- C2 Ge1 Si2 [R3m], -0.8% (0001) biaxial strain: PET-MAD-S 1.6 (machine-learned potential) volume 12.3 Å³/atom
- La1 O6 Ru1 Sr2 [R-3], -3% (11-20) biaxial strain: vdW-DF net magnetic moment 0.30 μB/atom
- Cd3SSe2 [I-4m2]: SevenNet-0 (machine-learned potential) elastic constant C44 19.35 GPa, Poisson's ratio (Hill average) 0.366, longitudinal speed of sound in a polycrystal 3.589 km/s, transverse speed of sound in a polycrystal 1.649 km/s, elastic Debye temperature 180.7 K
- Hf1 O4 Sn1 [P-4m2]: HSE06 calculated smallest direct gap 3.582 eV
- rock-salt YN [Fm-3m]: PBEsol volume 14.3 Å³/atom; vs expt.: volume = 14.50 Å³/atom (diffraction)
- Ag2 Al1 Co1 [P3m1], antiferromagnetic order between adjacent (10-10) planes: PBEsol net magnetic moment 0.00 μB/atom
- Ti1 V2 [Fd-3m]: PBEsol volume 14.5 Å³/atom
- ordered MoS0.25Se1.75 [Cm], -1.6% axial strain in the [010] direction: GFN1-xTB (tight binding) (remark: doubtful: it relaxed to a cell whose proportions differ from the given one's by over 8%) volume 19.7 Å³/atom